Computed values

Within GFN1-xTB (tight binding), ordered W0.5Mo0.5S2 in Pmma (pressurized to 4 GPa) is found to have an effective mass of electrons of 1.00 m_0.
Within r²SCAN+D3(BJ), GaSbSe2Te in R3m is found to have an enthalpy of formation of -0.29 eV atom⁻¹.
Within HSE06@PBE, Tl6NbAsSe8 in P-43m (-1% biaxial strain in the (001) plane) is found to have a calculated E_g^dir of 1.716 eV.
Within GFN1-xTB (tight binding), ordered In0.75Ga0.25P in P-4m2 ((001) plane strained biaxially by +1.6%, remaining dimensions unchanged) is found to have a lowest optical-branch frequency at the BZ center (negative for an imaginary mode) of 56.29 cm-1.
Hg2Se3Te3Zn4 in P3m1 (+4.5% shear, axes [11-20] and [0001]) was studied in SevenNet-l3i5 (machine-learned potential), where its strain energy per atom equals 2.469 meV/atom and its shear stress equals 0.605 GPa.
Within DFT-LDA, O4TiV in Cmmm (at the lattice parameters of TiNbO4) is found to have an electronic density of states near the Fermi level (within about 0.2 eV) of 0.558 states/eV per atom, a spin polarisation in the vicinity of the Fermi level of 97.72 % and a largest local spin magnetic moment μ_spin of 0.952 Bohr magnetons.
Within AM05, ordered In0.5Al0.5P0.5Sb0.375As0.125 in R3m (+1% (0001) biaxial strain) is found to have a calculated E_g^dir of 0.250 eV.
Within AM05, defect chalcopyrite CdGa2Te4 in I-4 is found to have a cell volume per atom of 32.2 A^3/atom. Measurements on it find a volume of 31.32 Å³/atom (diffraction).